Simulation summary

Crystal & Space group & System & Method & Remark & Theoretical lowest direct band-gap energy E_dir [eV] & expt. \\
\hline
HfSeTe & - & free-standing 2D crystal, +2.4% biaxial strain in its plane & HSE03 & - & 1.287 & - \\
ordered In0.75Ga0.25Te0.5Se0.5 & P3m1 & -0.5% biaxial strain in the (0001) plane & HSE06@PBE & - & 0.900 & - \\
geikielite (MgTiO3) & R-3 & - & PBE & - & 3.601 & band gap = 3.7 eV (298 K) \\
α-quartz SiO2 & - & +1% biaxial strain in the (0001) plane & HSE06@PBE & - & 7.788 & unstrained SiO2 (P42/mnm): optical gap = 8.75 eV (single crystal, 290 K, optical absorption threshold) \\
GeS & - & free-standing 2D crystal & rVV10 & doubtful: it relaxed to a cell whose proportions differ from the given one's by over 8% & 1.794 & - \\
α-LiAlO2 & R-3m & +1% biaxial strain in the (11-20) plane & HSE06@PBE & - & 8.597 & - \\
InBr & Pm-3m & - & PBE0 & - & 2.355 & InBr (Cmcm): smallest direct gap = 2.33 eV (2 K, polarised reflection) \\
HfSi2O6 & C222 & - & PBE0 & - & 7.676 & - \\
ordered GeS0.5Te0.5 & Cm & -1% biaxial strain in the (100) plane & HSE06@PBE & - & 0.807 & - \\
ordered In0.75Sc0.25N & Pc & on the lattice of In3AlN4 & LDA & - & 1.125 & - \\
Mo2SSe3 & - & sheet, +0.8% uniaxial strain along a shortest lattice vector & HSE06@PBE & - & 2.092 & - \\
ordered Sn0.2Si0.8C & P3m1 & +0.5% biaxial strain in the (11-20) plane & B3LYP & - & 3.800 & - \\
ordered Hf0.5Zr0.5O2 & I41/a & - & HSE06@PBE & - & 6.328 & - \\
ordered WS1.5Se0.5 & P2/m & - & r2SCAN+D3(BJ) & - & 1.618 & - \\
GaB2N2P & P3m1 & - & PBE & - & 0.748 & - \\
Y3GaN4 & P3m1 & at 16 GPa & GW (G₀W₀@PBE) & - & 1.633 & - \\
Y2AlBN4 & Pm & - & PBE & - & 0.622 & - \\
PbO & - & free-standing 2D crystal & PBE & - & 2.444 & - \\
K3Cl2I & P-6m2 & - & LDA & - & 3.155 & - \\
ZnGaAlO4 & Imma & -2.4% biaxial strain in the (001) plane & PBE+D3(BJ) & - & 3.414 & - \\
CSiO4 & P-6m2 & - & HSE06 & - & 7.409 & - \\
NaGaH4 & P42/nmc & - & GW (G₀W₀@PBE) & - & 6.103 & - \\
ordered YTa0.5Nb0.5O4 & P2 & - & GW (G₀W₀@PBE) & - & 5.621 & - \\
LaAlO3 & Imma & +3.38% shear strain between [100] and [010] & HSE06@PBE & - & 5.975 & unstrained LaAlO3 (rhombohedral perovskite, R-3c): band gap = 5.5 eV (single crystal, 300 K, VUV optical absorption) \\
ordered LaBr1.5I1.5 & P-6 & - & PBE & - & 2.545 & - \\
B2PN & - & sheet, +1.5% biaxial strain in its plane & HSE03 & - & 2.707 & - \\
KBiTi2O6 & Amm2 & at 8 GPa & PBEsol & - & 2.778 & K0.5Bi0.5TiO3 (alloy, P4mm) at ambient pressure: optical gap = 3.01 eV (ceramic, direct, (αhν)^2 plot, UV-visible Tauc plot) \\
AgYS2 & R-3m & - & PBE & - & 2.247 & - \\
HT-clinoenstatite MgSiO3 & - & +1.5% biaxial strain in the (001) plane & PBE & - & 4.691 & unstrained MgSiO3 (enstatite, Pbca): band gap = 8.8 eV (300 K, normal-incidence specular reflectance) \\
CsLiMoO4 & I-4 & - & PBE & - & 4.515 & CsLiMoO4 (F-43m): optical gap = 4.2 eV (single crystal, optical absorption edge) \\
ordered GaP0.5As0.5 & P-4m2 & on the lattice of Al2PAs & PBE0@PBE & - & 2.494 & GaP0.5As0.5 (alloy, F-43m): smallest direct gap = 2.04 eV (polycrystal, 1e+17 carriers per cm³, 300 K, electroreflectance) \\
Cd2AsI & R3m & - & HSE03 & - & 0.356 & - \\